First-principles data

When Cr2(SO4)3 [R-3, no. 148] is calculated with DFT-HSE06, the formation energy is -1.69 eV/atom. When it is measured, the formation enthalpy is -695.7 kcal/mol, or -1.775 eV/atom (298 K). When rutile NiF2 [P4_2/mnm, no. 136] is calculated with optB88-vdW, the volume is 11.3 Å³/atom. Experiment gives it a volume of 11.11 Å³/atom (diffraction). When delafossite CuInO2 is calculated with DFT-r2SCAN (remark: the highest of several in any direction), the LO phonon at Γ is 722 cm⁻¹. When hexagonal TiB2 is calculated with vdW-DF3-opt2, the volume is 8.5 Å³/atom. When TiB2 (P6/mmm) is measured, the volume is 8.59 Å³/atom (diffraction). We ran DFT-HSE06 on spinel FeCr2S4 and found that its Debye temperature is 414 K. As measured, FeCr2S4 (Fd-3m) has a Debye temperature of 250 K (cubic spinel, Moessbauer Debye temperature, Moessbauer spectroscopy). We ran DFT-PBE on chalcopyrite AgAlS2 and found that its formation energy is -0.77 eV/atom. We ran r2SCAN+D4 on CeAl2 [Fd-3m] and found that its lattice constant a is 7.957 Å. Experiment gives CeAl2 (Fd-3m) a = 8.11 Å (MgCu2 (C15) type, X-ray diffraction). When alpha-Sm [R-3m, no. 166] is calculated with rev-vdW-DF2, the longitudinal speed of sound is 3.03 km/s, the transverse speed of sound is 1.75 km/s and the Debye temperature is 181 K. In the lab, Sm (R-3m) shows a longitudinal speed of sound of 2.89 km/s, a transverse speed of sound of 1.618 km/s (293 K) and a Debye temperature of 169 K (compiled low-temperature limit). We ran HSE06+D3 on NaCl and found that its volume is 21.0 Å³/atom. Experimentally, it has a volume of 22.43 Å³/atom (298 K, diffraction). When BaIn2O4 [P21/c] is calculated with DFT-HSE06, the lattice constant a is 10.414 Å, the lattice constant b is 5.843 Å, the lattice constant c is 14.478 Å and the cell angle β is 110.36 degrees. When FeSi-type MnSi is calculated with r2SCAN+rVV10, the spin moment of Mn is 2.18 μB. Measurements on MnSi (P213) find an ordered moment of 0.4 μB (cubic B20, for Mn, 0 K). When spinel FeV2O4 is calculated with optB88-vdW, the elastic constant C33 is 229 GPa, the elastic constant C44 is 51.8 GPa and the elastic constant C66 is 51.8 GPa. When EuIn2As2 [P6_3/mmc, no. 194] is calculated with DFT-PBE, the spin moment of Eu is 6.80 μB. When Ru2TiGe [Fm-3m] is calculated with r2SCANh, the lattice constant a is 6.019 Å. Experimentally, it has a = 6.034 Å (polycrystal, 300 K, powder X-ray diffraction). We ran PET-OMat, harmonic, on a structure that the potential relaxed and DFT didn't on ZnTe and found that its TO phonon at Γ is 167 cm⁻¹. Experimentally, it has a zone-centre TO phonon of 177 cm⁻¹ (sphalerite). When modified-fluorite RuO2 is calculated with DFT-r2SCAN, the spin moment of Ru is 0.57 μB. We ran r2SCAN+D4 on NaVSi2O6 [C2/c] and found that its spin moment of V is 1.49 μB. When ZrS3 [P2_1/m, no. 11] is calculated with optB86b-vdW, the volume is 20.8 Å³/atom. When stannite Cu2ZnGeSe4 is calculated with optB88-vdW, the formation energy is -0.35 eV/atom. We ran DFT-PBEsol on tetragonal TlInTe2 and found that its longitudinal speed of sound is 2.50 km/s, its transverse speed of sound is 1.43 km/s and its Debye temperature is 149 K. As measured, it has a Debye temperature of 148 K (TlSe type). We ran RPBE on B1 DyAs and found that its formation energy is -1.48 eV/atom. In experiments on it, the formation enthalpy is -78.1 kcal/mol, or -1.69 eV/atom (NaCl structure). When CaCuP2O7 [P2_1/c, no. 14] is calculated with DFT-PBEsol, the lattice constant a is 5.232 Å, the lattice constant b is 8.021 Å, the lattice constant c is 13.218 Å and the cell angle β is 111.48 degrees. When orthorhombic PtGe is calculated with DFT-PBEsol, the formation energy is -0.50 eV/atom. As measured, it has a formation enthalpy of -91 kJ/mol (by direct synthesis calorimetry). We ran HSE06+D3 on MoI2 [Cmce, no. 64] and found that its lattice constant a is 15.235 Å, its lattice constant b is 12.368 Å and its lattice constant c is 12.351 Å. Measurements on it find a = 15.803, b = 12.562, c = 12.562 Å (diffraction, on the paper's own axes). When anduoite (RuAs2) is calculated with HSE06+D3, the theoretical band gap is 0.96 eV. Experiment gives it a band gap of 0.69 eV (powder, temperature-dependent resistivity). When C54 TiSi2 is calculated with vdW-DF3-opt2, the volume is 14.1 Å³/atom. In the lab, it shows a volume of 14.14 Å³/atom (diffraction). When tetragonal Ta5Si3 is calculated with optB88-vdW, the lattice constant a is 6.558 Å and the lattice constant c is 11.927 Å. When Ta5Si3 (I4/mcm) is measured, a = 9.88 Å (T1, tetragonal). We ran BLYP on Tl2TeBr6 [P4/mnc] (remark: it relaxed far from the starting structure) and found that its lattice constant a is 8.037 Å and its lattice constant c is 11.544 Å. In the lab, it shows a = 7.468 Å (X-ray powder diffraction). When CdP4 [P2_1/c, no. 14] (on the r2SCAN structure) is calculated with PBE0, the theoretical least direct gap is 1.84 eV. When CdP4 (P21/c) is measured, the band gap is 1.15 eV (monoclinic, polycrystal, thermal gap from electrical measurements, resistivity and Hall constant). When Sc2Co [I4/mcm, no. 140] is calculated with PBE0, the lattice constant a is 6.405 Å and the lattice constant c is 5.745 Å. As measured, it has a = 6.375, c = 5.616 Å (CuAl2 type). We ran rev-vdW-DF2 on A15 V3Ga and found that its formation energy is -0.17 eV/atom. When zircon LuVO4 is calculated with vdW-DF2, the volume is 13.7 Å³/atom. In experiments on LuVO4 (I41/amd), the volume is 12.80 Å³/atom (298 K, diffraction).